Simulation summary

crystal & symmetry & system & theory & remark & result & lab value \\
\hline
SbTaAs$_2$Cl$_2$ & P3m1 & pressurized to 2 GPa & PBE+D3(BJ) & - & cell volume per atom 21 Å^3/atom & - \\
Mg₃SSeTe & P3m1 & - & PBE & without LO-TO splitting & highest-frequency Γ mode without LO–TO splitting 352 cm-1 & - \\
ZrTa$_2$N$_3$ & P$\bar{6}$2m & - & PET-OMAD-S (machine-learned potential) & - & Hill shear modulus 162.6 GPa; Young's modulus (Voigt–Reuss–Hill average) 406.6 GPa; C11 446.1 GPa; C12 193.1 GPa; C13 142.6 GPa; C33 605.1 GPa & - \\
A-type La$_2$O$_3$ & - & -1.6% (0001) biaxial strain & PET-OMat-S+D3(BJ) (machine-learned potential) & without LO-TO splitting & highest-frequency Γ mode without LO–TO splitting 442 cm-1 & unstrained La2O3 (P-3m1): highest zone-centre phonon 408 cm⁻¹ (single crystal, Raman spectroscopy) \\
Re2MoO9 & P4/mmm & - & PBE & - & a-axis lattice constant 3.782 Å; lattice parameter c 11.37 Å; crystal density 6.251 g/cm^3; mean nearest-neighbor separation 1.878 Å & - \\
SnPbCs$_2$IBr$_5$ & Pmmm & - & optB86b-vdW & - & theoretical energy band gap 0.7 eV & - \\
MgTiO3 & I4/mcm & - & LDA & - & enthalpy of formation -3.3 eV/atom & MgTiO3 (R-3): formation enthalpy -1576.2 kJ/mol, or -3.2672 eV/atom \\
AgLiSb$_2$O$_6$ & R32 & - & MACE-MPA-0 (machine-learned potential) & - & cell volume per atom 12 Å^3/atom & - \\
C15 Bi$_2$K & - & - & PBEsol & - & enthalpy of formation -0.3 eV/atom & - \\
K2Te & P63/mmc & - & HSE06@PBE & - & theoretical minimum vertical band gap 2.556 eV & - \\
Co$_8$Ta$_3$Ti & P$\bar{4}$m2 & - & MACE-MPA-0 (machine-learned potential) & - & bulk modulus K 224 GPa & - \\
TiHfPb$_2$O$_6$ & P4mm & - & B3LYP & - & theoretical energy band gap 4.1 eV & - \\